Simulation summary

compound & symmetry & method & computed band gap [eV] & measured \\
\hline
rhombohedral ZrSe$_2$ (zirconium diselenide) & #166 & HSE & 0.89 & ZrSe2 (P-3m1): band gap 1.18 eV \\
Y4Zr3O12 & C2/m & HSE & 4.79 & - \\